First-principles data

formula; symmetry; case; theory; remark; result; experiment
GaInN3Y (001); P2_1; film 10.6 angstroms in thickness; HSE06; -; calculated Eg (direct) 2.221 eV; -
AuCuSi2Sr; I-4m2; -; r2SCAN; -; electronic density of states near the Fermi level (within about 0.4 eV) 0.303 states/eV per atom; -
InSnBr3; R-3; (0001) surface, 14.2 Å film; WC; -; ionization energy 4.96 eV; -
Hf2TiGe2; C2/m; -; MACE-MPA-0 (machine-learned potential); -; ΘD (elastic) 318.4 K; -
HgZn5S6; P3m1; -; HSE06; -; "calculated widest band gap in the vicinity of the Fermi level 2.079 eV; calculated energy gap between occupied and unoccupied states 2.079 eV"; -
AgAsNi2O6; R3; -; r2SCAN+rVV10; -; largest single-site spin moment (m_max) 1.618 Bohr magnetons; -
Co3Mn; R-3m; -; PBEsol; doubtful: the cells may be in different spin or electronic states, so their differences needn't come from the stated change; largest single-site spin moment (m_max) 2.271 Bohr magnetons; Co0.75Mn0.25 (alloy, Fm-3m): ordered moment = 0.6 μB (for Co, average moment)
BaNaNb2O6; Cmmm; neutral Nb interstitial, 30-atom supercell, referenced to the pure elements; MACE-MPA-0 (machine-learned potential); -; E_f 2.62 eV; -
B2K2Se7; P-1; neutral B vacancy, supercell size: 44 atoms; PBEsol; -; calculated energy gap between occupied and unoccupied states 0.278 eV; -
MnSb2Sr (101); P4/nmm; film 4.1 angstroms in thickness; r2SCAN; "not the ground state; doubtful: it includes the strain energy of another functional's geometry"; γ_surf 0.54 J/m^2; -
Ag4Ba3Sn2; C2/m; -; PET-OMat-S (machine-learned potential); -; "G_Hill 11.41 GPa; E_VRH 30.38 GPa; Poisson's ratio (Hill) 0.331; polycrystalline P-wave velocity 2.714 km s⁻¹; transverse acoustic velocity vT in polycrystalline form 1.364 km s⁻¹; ΘD (elastic) 142.7 K"; -
cubic AuBiCa (110); -; film 14.5 angstroms in thickness; r2SCAN+SOC; -; electronic density of states near the Fermi level (within about 0.2 eV) 0.191 states/eV per atom; -
Mo3Ta2W3; Pmm2; Nb incorporated on the Mo sublattice (next to 4 Mo, 2 Ta and 2 W), 1 in every 12 substituted; r2SCAN; -; "lattice parameter a 3.196 Å; lattice parameter b 4.507 Å; lattice parameter c 9.053 Å; mean dopant-site bond length (CN = 8) 2.764 Å; per-atom volume change ΔV/V0 0.374 %"; -
MgTiO3; P-1; (001) surface, 10.1 Å film; r2SCAN+D3(BJ); -; ionization energy 7.31 eV; -
AlCa2Ge3Zn4; P-4m2; neutral Al interstitial, supercell size: 40 atoms; r2SCAN+SOC; -; electronic density of states near the Fermi level (within about 0.4 eV) 0.197 states/eV per atom; -
GeHf4Sn (101); P4/mcc; film 6.3 angstroms in thickness; optPBE-vdW; -; electronic density of states near the Fermi level (within about 0.2 eV) 0.896 states/eV per atom; -
MgYAl; P31m; Sn substituting for Al (next to 3 Mg and 6 Y), 1 in 9; revTPSS; doubtful: it includes the strain energy of another functional's geometry; substitution energy -1.04 eV; -
Ca3YZr2N6; -; (010) film, about 10 Å thick ({11-20} on the underlying hexagonal axes), with Cd for the outermost Ca; r2SCAN; -; electronic density of states near the Fermi level (within about 0.2 eV) 0.655 states/eV per atom; -
Rh2Pt; P-3m1; (0001) surface, 6.6 Å film; optB86b-vdW; -; γ_surf 2.73 J/m^2; -
IrCo2NiGa4; R-3m; -; PBEsol; -; ΔEf -0.35 eV per atom; -
AgAlCu (010); P2_1/m; film 11.0 angstroms in thickness; optPBE-vdW; doubtful: it includes the strain energy of another functional's geometry; γ_surf 0.89 J/m^2; -
CaPS3; C2/m; 2D sheet, 2-layer-thick film; HSE06+D3(BJ); -; calculated energy band gap 3.69 eV; -
O3SnTa; C2; -; r2SCAN; -; V/N 16.7 A^3/atom; O3SnTa (Pm-3m): volume = 11.68 Å³/atom (diffraction)
AgAuSr (110); Pnma; film 4.0 angstroms in thickness; SG4; -; work function 2.91 eV; -
As6LaY5; C2/m; neutral La antisite on the Y site (site 3 of 3), supercell size: 36 atoms; HSE06; -; electronic density of states near the Fermi level (within about 0.4 eV) 0.062 states/eV per atom; -
Ru9Ir; P-6m2; -; HSE06; -; "c44 208.8 GPa; Poisson's ratio (Hill) 0.245"; -
Cu2GaPdSc4; R-3m; -; r2SCAN; -; "lattice parameter a 4.636 Å; lattice parameter c 22.77 Å"; -
W; Pm-3n; In substituting for W (12-fold site), 1 in 32; GAM; doubtful: it includes the strain energy of another functional's geometry; substitution energy 2.13 eV; -
KMnF3 (potassium manganese trifluoride); -; (100)-oriented slab, approx. thickness 9 Å, Cl instead of the outermost F; PBEsol; -; total magnetic moment per atom 1.00 μ_B/atom; -
Al2Mg2Zn3 (110); C2/m; film 11.1 angstroms in thickness; r2SCAN+D4; -; electronic density of states near the Fermi level (within about 0.2 eV) 0.329 states/eV per atom; -
Ga2HfNb2; P4/mbm; -; PET-OMAD-S (machine-learned potential); -; V/N 17.1 A^3/atom; -
LaCoGa6; P4/mmm; neutral Ga vacancy (next to 2 Co and 3 Ga), 32-atom cell, from the pure elements; HSE06; doubtful: it includes the strain energy of another functional's geometry; E_f 1.70 eV; -